According to OFR2, ordered CGe0.5Si4.5 (space group P3m1, No. 156) has a ΔHf of 0.28 eV/atom. At the PET-OMat-S (machine-learned potential) level, MgZnO2 (space group I-42d) shows a Tr(κL)/3 at 300 K of 28.21 W/(m·K), a phonon thermal conductivity perpendicular to the c-axis at 300 K of 27.62 W/(m·K), a c-axis component of the lattice thermal conductivity tensor at 300 K of 29.38 W/(m·K) and a Tr(κL)/3 at 300 K with zero isotopic mass variance of 29.76 W/(m·K). Experiment gives RuGe (P213) a band gap of 0.15 eV (B20 cubic, ceramic, electrical resistivity). At the SOGGA level, B20 RuGe (space group P2_13, No. 198) shows a calculated energy gap of 0.16 eV. According to PET-OMAD-S (machine-learned potential), Li9Bi2Sb (space group Immm) has a ΔHf of -0.60 eV/atom. According to PBEsol, La2AgCd3 (space group P-6m2, No. 187) has a density ρ of 8.144 g/cc, an average nearest-neighbor distance of 2.996 Å, an a of 5.007 Å, a unit-cell parameter c of 6.790 Å and an average distance from the Cd site to the atoms in its nearest-neighbour shell of 3.170 Å. At the HSE06 level, ordered Ba0.8Ca0.2Te (space group I4/mmm, No. 139) (+2.4% biaxial strain in the (110) plane) shows a lattice strain Δd/d0 of the (110) planes of -0.670 %. At the TASK level, FrNaHgS2 (space group I-4m2, No. 119) shows a CBM effective mass of 0.30 m₀. According to optB86b-vdW, Co2PtNi2 (space group C2/m, No. 12) (remark: doubtful: it includes the strain energy of another functional's geometry) has a ΔHf of -0.04 eV/atom. At the rMS-RPBEl level, Mg4SnSiO8 (space group F-43m, No. 216) (remark: doubtful) shows a directionally averaged hole effective mass (harmonic mean) of 3.558 m₀. At the PBEsol level, MgGa2Ge (space group P4/mmm, No. 123) shows an a of 4.125 Å, a unit-cell parameter c of 4.232 Å, a density ρ of 5.450 g/cc and an average nearest-neighbor distance of 2.917 Å. According to r2SCAN, Ti6Ge2Si (space group P-62m, No. 189) has a calculated energy gap of 0.00 eV. At the HSE06 level, In3Ga2AlP6 (space group P3m1, No. 156) shows a calculated energy gap of 1.43 eV. According to r2SCAN, MgCd3Zn3Te7 (space group R3m, No. 160) has a minimum optical phonon frequency ω_min at the Γ point (imaginary modes negative) of 18.50 1/cm. At the vdW-DF2 level, Co2AlSi (space group Fm-3m, No. 225) shows a C12 of 130.2 GPa, a C44 of 93.82 GPa, a maximum local spin moment of 0.621 Bohr magnetons, a polycrystalline Poisson's ratio ν (Hill average) of 0.298, a speed of sound (longitudinal, polycrystalline) of 6.745 km s⁻¹ and a transverse wave speed cT in a polycrystalline solid of 3.616 km s⁻¹. At the r2SCAN+D3(BJ) level, ZrSnPtS6 (space group P3m1) shows a minimum optical phonon frequency ω_min at the Γ point (imaginary modes negative) of 24.60 1/cm. According to PBEsol, PtPdNi2Si2 (space group P4mm, No. 99) (+0.8% uniaxial strain along [001]) has a phonon-limited basal-plane resistivity at 300 K of 11.05 uOhm cm, a phonon-induced electrical resistivity in the c direction at 300 K of 14.19 uOhm cm, a λep of 0.125 and an electronic MFP λe (T = 300 K) of 24.28 nm. According to HSE06, NaDyS2 (space group R-3m) has a net spin moment of 1.25 Bohr magnetons per atom. At the r2SCAN level, In2GaAsBi2 (space group I-4m2, No. 119) shows a volume of 32.9 Å³/atom. According to r2SCAN, Co3PtN (space group Pm-3m, No. 221) (+1% biaxial strain in the (001) plane) has a density ρ of 11.62 g/cc, an average nearest-neighbor distance of 2.055 Å, a shortest Co–neighbor distance in the first coordination shell of 1.881 Å, a longest center-to-vertex distance in the Co coordination polyhedron of 1.914 Å and a lattice strain Δd/d0 of the (001) planes of -0.741 %. According to r2SCAN, TiSn3O8 (space group C222, No. 21) has a mean bond length at the Sn site for 6-fold coordination of 2.061 Å. At the RPA@r2SCAN level, TaNb2Co2Mo (space group Cmmm) shows a ΔHf of 0.01 eV/atom. At the r2SCAN+D3(BJ) level, Zr2Ti2Se3S5 (space group Cm) shows a ΔHf of -1.59 eV/atom. At the PBEsol level, TaTi2SiC4 (space group P3m1) (-0.8% uniaxial strain along [0001]) shows a minimum optical phonon frequency ω_min at the Γ point (imaginary modes negative) of 76.62 1/cm. At the r2SCAN level, LaBi2O4Br (space group P4/mmm, No. 123) (+1.6% uniaxial strain along [100]) shows a calculated min. direct gap of 2.155 eV.